First-principles data

At the HSEsol level, Y3Zn2Ga in P-3m1 shows a computed energy gap of 0.00 eV.

At the HSE06+D3 level, Te2Se in R3m (P = 1 GPa) shows a computed energy gap of 0.77 eV.

According to HSE06, Sc2NiIn8 in P4/mmm has a computed energy gap of 0.00 eV.

At the HSE06 level, MnRh2In in P4/mmm (+2% biaxial strain in the (001) plane, other dimensions held) shows a computed energy gap of 0.00 eV.

At the CAM-B3LYP level, C2HgN2O2 in Cmce (P = 4.5 GPa) shows a computed energy gap of 7.93 eV. Experiment gives C2HgN2O2 (Cmce) at ambient pressure an optical gap of 4.4 eV (optical measurement).

At the rVV10 level, VW3S7Te in P3m1 shows a computed energy gap of 0.00 eV.

At the r2SCAN level, Ti7Sn in I4/mmm (on the lattice of V7Sn) shows a computed energy gap of 0.00 eV.

At the HSE06 level, KTlI2 in R-3m (P = 6 GPa) shows a computed energy gap of 3.49 eV.

According to rSCAN, CsHgN3O6 in R3 ((0001) in-plane biaxial strain of -3%) has a computed energy gap of 1.43 eV.

At the PBEsol level, Pd4AuCuSn2 in Pmmm ((001) in-plane biaxial strain of -4.5%) shows a computed energy gap of 0.00 eV.

At the MVS level, Cr8Ir in I4/mmm (uniaxial strain ∥ [001]: +3%) shows a computed energy gap of 0.00 eV.

According to HSE06, PdNi3Ge2 in P4mm has a computed energy gap of 0.00 eV.

At the HSEsol+SOC level, CoGe2 in P42/mnm ((001) in-plane biaxial strain of +2%) shows a computed energy gap of 0.00 eV. In experiments on unstrained CoGe2 (phase not stated), the band gap is 0 eV (metallic, no gap).

At the PBEsol+DMFT level, HfNi6As in P4/mmm shows a computed energy gap of 0.00 eV.

At the DD-RSH-CAM level, C10H10Cl2HgN6O2 in P-1 shows a computed energy gap of 6.08 eV.

According to LAK, Ga2Al3BAs6 in Cm ((010) in-plane biaxial strain of +2.4%) has a computed energy gap of 0.96 eV.

At the HSE06@PBE level, CaSO4 in I41/a (on the lattice of CaSeO4) shows a computed energy gap of 7.53 eV.

According to r2SCAN, rammelsbergite (NiAs2) (+2.25% biaxial strain in (001), no Poisson relaxation) has a computed energy gap of 0.00 eV. In experiments on unstrained NiAs2 (β, rammelsbergite, marcasite type, Pnnm), the band gap is 0.05 eV (ceramic, approximate thermal gap from 400-500 K data, sintered sample, resistivity versus temperature).

At the LDA level, rosiaite-type NiSb2O6 in P-31m (P = 3 GPa) shows a computed energy gap of 0.65 eV. As measured, NiSb2O6 (tetragonal trirutile, P42/mnm) has a band gap of 3.2 eV (powder, nanostructure, UV-vis absorption).

At the HISS+SOC level, Ta3MoN2 in P3m1 shows a computed energy gap of 0.00 eV.

According to GW (G₀W₀@r2SCAN), Cd6S2Se3Te in Cm ((001) in-plane biaxial strain of +1.6%) has a computed energy gap of 1.32 eV.

At the r2SCAN level, TiNb4N5 in C2/m (at 12 GPa) shows a computed energy gap of 0.00 eV.

At the MN12-SX level, 6H-ZnS (uniaxial strain ∥ [11-20]: -1.5%) (remark: doubtful: the result may owe much to the strain of another method's geometry) shows a computed energy gap of 3.10 eV. Measurements on unstrained ZnS (6H, P63mc) find a band gap of 3.84 eV.

According to LDA, W2MoS2Se2Te2 in P3m1 (+3% biaxial strain in (0001), no Poisson relaxation) has a computed energy gap of 0.00 eV.